Calculated properties

We ran r2SCAN on ZnMgGe2As4 (space group P222_1) and found that its calculated band gap is 0.81 eV. We ran r2SCAN on MgCd3 (space group Pm-3m) and found that its volume is 21.2 Å^3/atom. In experiments on MgCd3 (P63/mmc), the volume is 21.22 Å³/atom (diffraction).